WC predicts that NbP2Ta (space group Imm2) has an E_form of -1.05 eV atom⁻¹. r2SCAN+rVV10 predicts that HfSi4TiV2 (space group Pm) (shear strain of +4.5% between the [100] and [010] directions) has a calculated band gap of 0.00 eV. r2SCAN gives O4RuW (space group Cmmm) (remark: doubtful: it includes the strain energy of another functional's geometry) an E_form of -1.68 eV atom⁻¹. PBEsol gives HfZr2SiO8 (space group P-4m2) (on the lattice of HfZr2TiO8) an electron effective mass m* of 0.36 m0. HSE06@PBE gives CdO6Si2Zn (space group R3) a calculated minimum direct band gap of 4.960 eV. As measured, CoFe (Pm-3m) has a volume of 11.66 Å³/atom (diffraction). RPBE gives CsCl-type CoFe an atomic volume of 11.9 Å3/atom. r2SCAN gives LiNb (space group Pmma) an electronic DOS in a window of about ±0.2 eV centered on the Fermi energy of 0.822 states/eV per atom and an average Fermi velocity of 4.059 10⁵ m/s. PBE+D3(BJ) predicts that NbPtS4 (space group P2/m) (at 2 GPa) has a lattice parameter along the a axis of 5.278 angstrom, a b of 3.471 angstrom, a lattice parameter c of 5.889 angstrom, a calculated density of 6.407 g cm⁻³, an average nearest-neighbor distance of 2.416 angstrom and a shortest bond length from Nb to its first coordination sphere of 2.430 angstrom.